Calculations on SrAuBi [P63/mmc] with MACE-MPA-0+D3(BJ) (machine-learned potential) yield a mean atomic volume of 28.6 Å³/atom. When it is measured, the volume is 28.80 Å³/atom (diffraction).

Calculations on As$_{3}$Ga$_{2}$In$_{2}$P [P3m1, no. 156] (at a pressure of 4 GPa) with r²SCAN+D3(BJ)-ATM yield a mean atomic volume of 23.4 Å³/atom.

Calculations on InN$_{7}$Sc$_{5}$Y [R3m, no. 160] with PET-OMat-S+D3(BJ) (machine-learned potential) yield a mean atomic volume of 11.9 Å³/atom.

Calculations on STeW [R3m, no. 160] (under biaxial strain of -1% in the (0001) plane) with rev-vdW-DF2 yield a mean atomic volume of 21.2 Å³/atom.

Calculations on Co$_{2}$NNiZn [P4/mmm, no. 123] with r²SCAN+rVV10 yield a mean atomic volume of 10.3 Å³/atom.

With r²SCAN, we obtain for InPS$_{3}$Se [P1, no. 1] (uniaxial strain ε = +1.5% along [001]) a mean atomic volume of 26.2 Å³/atom.

Calculations on B2 iron monosilicide with PBEsol yield a mean atomic volume of 10.2 Å³/atom.

Calculations on LiPS [P2$_{1}$/m, no. 11] with r²SCAN+rVV10 yield a mean atomic volume of 18.5 Å³/atom.

Calculations on zinc orthovanadate (Zn$_{3}$V$_{2}$O$_{8}$) [Cmce, no. 64] with r²SCAN yield a mean atomic volume of 11.1 Å³/atom.

Calculations on potassium aurate (KAuO$_{2}$) [C2/m, no. 12] with HSE06 yield a mean atomic volume of 17.0 Å³/atom. Experimentally, KAuO2 (Pmmm) has a volume of 15.75 Å³/atom (diffraction).

Calculations on Ba3Sb2O8 [R-3m] (-1.2% biaxial strain in the (0001) plane) with PBEsol+D3 yield a mean atomic volume of 16.7 Å³/atom.

Calculations on TaTi2SiC4 [P3m1] with OFR2 yield a mean atomic volume of 12.7 Å³/atom.

Calculations on AlCuIr$_{2}$ [Fm$\bar{3}$m, no. 225] with PBEsol yield a mean atomic volume of 13.1 Å³/atom.

With PBEsol, we obtain for aluminum monoxide (AlO) [I4/mmm, no. 139] a mean atomic volume of 12.8 Å³/atom.

With SevenNet-0 (machine-learned potential), we obtain for AgCuF$_{6}$ [R$\bar{3}$, no. 148] a mean atomic volume of 14.8 Å³/atom.

Calculations on BaO$_{5}$Sr$_{4}$ [I4/mmm, no. 139] with PBEsol yield a mean atomic volume of 17.7 Å³/atom.

Calculations on Hf4N [Cmmm] with SCAN+rVV10 yield a mean atomic volume of 18.0 Å³/atom.

With B3LYP, we obtain for Pb3HgSnTe5 [R3m] (remark: doubtful: it relaxed to a cell whose proportions differ from the given one's by over 8%) a mean atomic volume of 38.9 Å³/atom.

Calculations on Ba$_{8}$PSb$_{3}$ [Amm2, no. 38] with r²SCAN+SOC yield a mean atomic volume of 41.7 Å³/atom.

Calculations on CoPt$_{3}$ [R$\bar{3}$m, no. 166] with EAM (force field) yield a mean atomic volume of 14.0 Å³/atom. Experiment gives CoPt3 (Pm-3m) a volume of 14.06 Å³/atom (diffraction).

Calculations on Ag$_{2}$MgSe$_{4}$Sn [P$\bar{4}$2m, no. 111] with PBEsol yield a mean atomic volume of 26.7 Å³/atom.

Calculations on Mo$_{3}$S$_{8}$W [P$\bar{6}$m2, no. 187] with HSE06+D3(BJ) yield a mean atomic volume of 16.7 Å³/atom.

With HISS, we obtain for Cd$_{3}$Se$_{3}$TeZn [Pm, no. 6] a mean atomic volume of 28.5 Å³/atom.

With PET-OMAD-S (machine-learned potential), we obtain for IrRhSi$_{2}$Zn$_{4}$ [P$\bar{6}$m2, no. 187] a mean atomic volume of 14.4 Å³/atom.

Calculations on Cu$_{3}$PtSr$_{2}$ [R$\bar{3}$m, no. 166] with r²SCAN+SOC yield a mean atomic volume of 19.1 Å³/atom.

With GFN1-xTB (tight binding), we obtain for Ge$_{5}$Si$_{3}$ [Amm2, no. 38] a mean atomic volume of 23.4 Å³/atom.

With MACE-MPA-0 (machine-learned potential), we obtain for Ca$_{6}$GaInO$_{2}$ [Fm$\bar{3}$m, no. 225] a mean atomic volume of 23.0 Å³/atom.

Calculations on ZrTiTe4 [P2/m] (-2% uniaxial strain along [001]) with HSE06+D3(BJ) yield a mean atomic volume of 25.7 Å³/atom.

With HSE06, we obtain for Pb$_{5}$SnTe$_{6}$ [C2/m, no. 12] (under biaxial strain of +0.75% in the (100) plane) a mean atomic volume of 34.4 Å³/atom.

With PBEsol, we obtain for lithium indium oxide (LiInO$_{2}$) [R3m, no. 160] a mean atomic volume of 11.5 Å³/atom.

With r²SCAN+SOC, we obtain for CaInMg [P4/nmm, no. 129] a mean atomic volume of 27.8 Å³/atom.

With HSE06, we obtain for In$_{2}$S$_{2}$ScTe$_{2}$ [Cm, no. 8] a mean atomic volume of 27.4 Å³/atom.